Calculated properties

## CoSb2O6 (P-31m, #162)
B3PW91 results
magnetization M: 0.3 Bohr magnetons per atom

## Ge2SeTe (Pmn2_1, #31), under biaxial strain of +2.4% in the (010) plane
r²SCAN+rVV10 results
longest Ge–neighbour distance in the first coordination sphere: 2.759 Å
(010) out-of-plane strain: -1.195 %

## Al4As3Sb (R3m, #160), [0001] axis strained uniaxially by -1%
r²SCAN results
V/N: 24 Å3/atom

## KAgC2 (P4_2/mmc, #131)
LDA results
remark: doubtful: it relaxed to a cell whose proportions differ from the given one's by over 8%
direction-averaged hole mass m_h (harmonic mean): 1.443 mₑ

## FeC6Ge2N6 (P-3, #147), under an applied pressure of 1 GPa
rVV10 results
remark: doubtful: the cells may differ in a second way, such as a distortion that only some of them made, so their differences needn't come from the stated change
calculated minimum direct energy gap: 3.738 eV

## C7H5NO5 (P-1), +1.5% biaxial strain in the (001) plane
HSE06+D3 results
V/N: 10 Å3/atom
observed: unstrained C7H5NO5 (P-1): volume = 10.21 Å³/atom (298 K, diffraction)

## ScPtAuCu (Pmmm, #47), +2.25% biaxial (001) strain at constant perpendicular cell length
LDA results
calculated VBM–CBM gap: 0.0 eV

## Y2Li2In (P4/mbm, #127)
r²SCAN results
remark: doubtful: it includes the strain energy of another functional's geometry
formation energy per atom: -0.2 eV per atom

## Sn4TiS4Se6 (P3m1, #156)
LDA results
calculated minimum direct energy gap: 0.285 eV

## pentaerythritol (C5H12O4)
HSE06+D3 results
m_e*: 0.81 mₑ

## La2Sc4As2S (Cm, #8), under biaxial strain of -2.4% in the (001) plane
r²SCAN results
a: 12.13 Å
lattice constant b: 3.776 Å
c lattice constant: 9.279 Å
crystallographic density D_x: 5.006 g/cm3
average nearest-neighbor distance: 2.703 Å
shortest center-to-vertex distance in the Sc coordination polyhedron: 2.531 Å

## Al5PSb4 (R3m, #160)
PBEsol results
remark: doubtful: the gap is so narrow that the bands may be inverted
m_e*: 0.13 mₑ